First-principles data

Calculations on trigonal WMoS$_2$Te$_2$ [P3m1] (-1.6% uniaxial strain along [1-100]) with LDA (remark: doubtful: the gap is so narrow that the bands may be crossed or inverted) yield a calculated band gap of 0.14 eV. With r²SCAN, we obtain for rock salt SnP [Fm$\bar{3}$m] a volume of 21.4 Å³/atom. Calculations on monoclinic Nb$_2$TiVO$_8$ [Cm] (-1.5% uniaxial strain along [010]) with GGA-PBEsol (remark: doubtful: the average over energy may be far from the value at the Fermi level itself, and can even change the other way) yield a density of states within about 0.4 eV of the Fermi level of 0.403 states/eV per atom and a spin polarisation near the Fermi level of 56.56 %. With GGA-PBE, we obtain for cubic SnSi$_7$ [P$\bar{4}$3m] a lowest optical phonon at the zone centre (negative if imaginary) of 96.96 cm⁻¹. With TPSS, we obtain for cubic ZrO$_2$ a mean electron effective mass of 0.81 m_e. With GGA-PBEsol, we obtain for rhombohedral Li$_2$TaSbO$_6$ [R3] a density of 6.566 g/cm³, a mean distance to the nearest neighbour of 1.966 Å, a lattice constant a of 5.138 Å, a lattice constant c of 13.69 Å and a mean distance from the Sb site to its 6 nearest neighbours of 1.992 Å. With PBE0@PBE, we obtain for an atomically thin sheet of Sn$_2$ZrPtS$_4$Se$_4$ (+1.5% uniaxial strain in its plane, at right angles to a shortest lattice vector) an electron affinity of 5.05 eV. Calculations on triclinic HfZrCN [P1] with r²SCAN (remark: doubtful: it includes the strain energy of another functional's geometry) yield a formation energy of -1.38 eV/atom. Calculations on monoclinic SnSi$_3$O$_8$ [C2/m] (-0.5% biaxial strain in the (100) plane) with SevenNet-0 (machine-learned potential) yield an energy relative to the unstrained cell of 0.675 meV/atom and a mean in-plane stress, positive in tension of -2.369 GPa. With GGA-PBEsol, we obtain for ferroelectric LiTaO$_3$ [R3c] (-1.2% biaxial strain in the (11-20) plane) a volume of 10.3 Å³/atom. Experimentally, unstrained LiTaO3 (R3c) has a volume of 10.57 Å³/atom (293 K, diffraction). With GGA-PBEsol, we obtain for tetragonal RbMnSb [P4/nmm] a calculated smallest direct gap of 0.677 eV. Calculations on W3MoTe8 [P-6m2] (-1.5% biaxial strain in the (0001) plane) with rev-vdW-DF2 yield a hole mass (harmonic mean over directions) of 0.533 m_e, an energy relative to the unstrained cell of 5.770 meV/atom and a mean in-plane stress, positive in tension of -2.429 GPa.